First-principles data

With MACE-MPA-0+D3(BJ) (machine-learned potential), we obtain for NiHfGe (space group F-43m) (-2% isotropic strain within the (001) plane) (remark: without LO-TO splitting) a highest zone-center phonon of 244 cm-1.
With HSE06, we obtain for InGaCu2O4 (space group P-3m1) a calculated band gap of 1.84 eV.
With PBE, we obtain for W4N3 (space group I4/mmm) (remark: doubtful: it includes the strain energy of another functional's geometry) a formation energy of -0.05 eV/atom.
With HSE06@PBE, we obtain for Cd2SSe (space group P3m1) (P = 2 GPa) a calculated band gap of 1.69 eV.
Calculations on calcium metaniobate (space group Pbcn) (+1.5% isotropic strain within the (001) plane) with LDA yield a volume of 12.2 Å³/atom. In the lab, unstrained CaNb2O6 (Pbcn) shows a volume of 12.41 Å³/atom (diffraction).
Calculations on TlAlTe2 (space group I4/mcm) with LDA (remark: without LO-TO splitting) yield a highest zone-center phonon of 336 cm-1.
With RPBE, we obtain for CuNaO (space group I4/mmm) (-2.4% isotropic strain within the (001) plane) an energy relative to the unstrained cell of 6.473 meV/atom and a mean in-plane stress, positive in tension of -2.765 GPa.
With r2SCAN, we obtain for beta-K2CO3 (space group C2/c) a volume of 15.5 Å³/atom. Measurements on K2CO3 (P21/c) find a volume of 15.66 Å³/atom (diffraction).
With SevenNet-0+D3(BJ) (machine-learned potential), we obtain for GaSe (space group P-6m2) a formation energy of -0.58 eV/atom. As measured, it has a formation enthalpy of -159 kJ/mol, or -0.824 eV/atom (298 K).
With PBE+D3(BJ), we obtain for Mo2S3Se (space group P-3m1) (strained +4.5% in shear between [1-100] and [11-20]) a calculated band gap of 0.52 eV. Experimentally, Mo2S3Se (alloy, P63/mmc) has an optical gap of 1.79 eV (1 layer, photoluminescence).
Calculations on scandium tantalate (space group P21) with PBE yield a mean distance from the Sc site to its 7 nearest neighbours of 2.182 Å.
Calculations on W2MoSi6 (space group C222) with PBEsol yield a lattice constant a of 4.576 Å, a lattice constant b of 7.933 Å, a lattice constant c of 6.593 Å, a density of 8.771 g/cm³, a mean distance to the nearest neighbour of 2.556 Å and a shortest distance from Mo to its first shell of neighbours of 2.564 Å.
With rev-vdW-DF2, we obtain for SnPbO2 (space group P21/m) a formation energy of -1.36 eV/atom.
Calculations on silicon carbide (space group F-43m) (in the GeC lattice) with PBEsol yield a bulk modulus of 117 GPa. In the lab, unstrained SiC (cubic, F-43m) shows a bulk modulus of 225 GPa.
Calculations on Si5C2Ge3 (space group I-4m2) (+1% isotropic strain within the (001) plane) with PBE yield a density of states within about 0.2 eV of the Fermi level of 0.108 states/eV per atom, an energy relative to the unstrained cell of 1.709 meV/atom and a mean in-plane stress, positive in tension of 1.744 GPa.
Calculations on CaMnO3 (space group Pnma) (spins ferromagnetic) with PBE yield a magnetic moment of 0.60 μB/atom.